First-principles data

- PtNi₂Ba₂ (P-3m1, no. 164): LAK (remark: doubtful: it includes the strain energy of another functional's geometry) energy of mixing from Ba2Ni3 and Ba2Pt3 in the P-3m1 structure -96.20 meV/atom
- TiNbMoSi5 (P4/mmm), on the lattice of TiNbMoAl5: DFT (r2SCAN) density of states within about 0.2 eV of the Fermi level 0.958 states/eV per atom
- ordered Zr₄Zn₀.₅Cd₀.₅Ga (P422, no. 89): DFT (LDA) energy of formation -0.3 eV/atom
- Pb2Zn3Se3Te2 (R3m), on the lattice of Cd2Zn3Se3Te2: hybrid DFT (HSE06) (remark: without LO-TO splitting) top optical phonon 248 cm-1
- ZnBeTe₂ (I-42d, no. 122): hybrid DFT (HSE06) mean electron mass 0.33 m_e
- β-magnesium silicide: HISS calculated band gap 0.7 eV; vs measured: band gap = 0.77 eV (extrapolated to 0 K)
- ordered Hf₀.₅Zr₁.₅P (I4mm, no. 107): DFT (PBEsol) resistivity times mean free path, ρλ (in the basal plane) 12.03 10⁻¹⁶ Ω m², resistivity times mean free path, ρλ (along c) 18.82 10⁻¹⁶ Ω m², Poisson's ratio (Hill average) 0.304, longitudinal speed of sound in a polycrystal 5.451 km/s, transverse speed of sound in a polycrystal 2.891 km/s, elastic Debye temperature 368.9 K
- PtAl3 (P-3m1): hybrid DFT (HSE06) calculated band gap 0.0 eV
- PbCuTi₂ (P4/mmm, no. 123): DFT (PBEsol) lowest optical phonon at the zone centre (negative if imaginary) 103.6 cm⁻¹
- CsLiSeO4 (F-43m): r²SCAN+D4 lowest optical phonon at the zone centre (negative if imaginary) -72.83 cm⁻¹, mean electronic relative permittivity 2.332, long-wavelength refractive index (mean over directions) 1.527, birefringence (extraordinary less ordinary index) 0.000
- LaPtSiN (P4/nmm): DFT (r2SCAN) resistivity from phonons at 300 K (in the basal plane) 39.05 μΩ cm, resistivity from phonons at 300 K (along c) 34.71 μΩ cm, electron-phonon coupling constant λ 0.407, electrons' mean free path at 300 K 5.809 nm
- ordered In₀.₇₅Al₀.₂₅P₀.₅As₀.₅ (Cmm2, no. 35): DFT (r2SCAN) lattice constant a 8.318 Å, lattice constant b 8.347 Å, lattice constant c 5.896 Å, density 4.732 g/cm³, mean distance to the nearest neighbour 2.482 Å